Compound, Symmetry, System, Theory, Remark, Calculated band gap [eV], lab value
monoclinic Li2TaNbO6, C2, -, GW (G0W0@PBEsol), -, 5.6, -
WSSe, -, sheet, PW91, -, 1.7, -
trigonal ordered Ge0.5Si0.5C, P3m1, -, SCAN, -, 0.0, -
cubic Ni3AgN, Pm-3m, -, PBEsol, -, 0.0, -
monoclinic MnNiP2S6, C2, under biaxial strain of +2.4% in the (001) plane, HSE06, -, 2.4, -
cubic PbHfO3, Pm-3m, started as Pm-3m, HSE06, -, 3.5, "PbHfO3 (perovskite, Pbam): band gap 3.4 eV (optical measurement)"
WNiAl2, Fm-3m, -, r²SCAN, -, 0.0, -
tetragonal CdSnO2, P4mm, at the lattice parameters of MgSnO2, LDA+U, -, 0.4, -
trigonal Ge2InGaTe5, P3m1, under biaxial strain of -2% in the (0001) plane, rev-vdW-DF2, -, 0.0, -
monoclinic ordered Sn0.125Si0.875C, Cm, -, GFN1-xTB (tight binding), -, 2.2, -
ScInN2, R-3m, -, PBE0+D3(BJ)-ATM, -, 3.7, -
orthorhombic Ti3MoSi4, Pmmm, -, LDA+SOC, -, 0.0, -
hexagonal NbSnSe2Te2, P-6m2, under 3 GPa pressure, PW91, -, 0.0, -
tetragonal CaMnF4, I4/mcm, -, PBE, -, 2.8, -
ScAlN2, P3m1, -, HSE06, -, 4.4, -
rhombohedral LiNbSe3, R-3c, under 4 GPa pressure, r²SCAN, -, 0.0, -
cubic CoNiCuAl, F-43m, -, PBE, not the ground state, 0.0, -
orthorhombic ordered ZnS0.5Se0.5, Pmc2_1, -, HSE06, -, 3.0, -
cubic NaAg3Li4S4, P-43m, "ε_biax = +2% in the (001) plane, all other strains zero", HSEsol, -, 1.9, -
NbCd, Pmma, -, PBEsol, -, 0.0, -
rhombohedral Ti2NbRu4Al, R-3m, under biaxial strain of -0.8% in the (11-20) plane, PBE, -, 0.0, -
tetragonal Ti2Ta2Co5Ni, P4mm, -, PBEsol, -, 0.0, -
MoSTe, R3m, at 2 GPa, PBE+D2, -, 0.3, -
trigonal zinc silicon nitride, P3m1, under 4.5 GPa pressure, GW (G0W0@PBE), -, 1.9, -
orthorhombic ZrMnSi, Pnma, ferromagnetic, r²SCAN, -, 0.0, -
wurtzite cadmium sulfide, P6_3mc, "ε_biax = +1.5% in the (0001) plane, all other strains zero", HSE06, -, 2.1, "unstrained CdS (greenockite, P63mc): band gap 2.4 eV"
tetragonal ordered Hf0.5Ti0.5O2, P-4m2, -, GW (G0W0@PBE), -, 3.9, "Hf0.5Ti0.5O2 (orthorhombic, Pbcn): optical gap 3.42 eV (film, annealed, indirect allowed transition, XPS Hf:Ti 0.38:0.62, optical absorption)"
wurtzite Si0.5Ge0.5, P6_3mc, -, HSE06@PBE, -, 1.0, "Si0.5Ge0.5 (alloy, amorphous): optical gap 1.45 eV (film, hydrogenated a-Si,Ge:H, about 50 at.% Ge, glow discharge, Tauc plot)"
coesite (silica), C2/c, -, PBEsol, -, 5.6, "SiO2 (α-quartz, P3121): band gap 8.9 eV"
AlBNAs, R3m, -0.75% biaxial strain in the (10-10) plane, HSE06@PBE, -, 0.9, -
trigonal Mg2CdZn3S6, P3m1, -, HSE06@PBE, -, 2.9, -
hexagonal ruthenium disulfide, P6_3/mmc, -, HSE06, -, 0.0, RuS2 (Pa-3): band gap 1.3 eV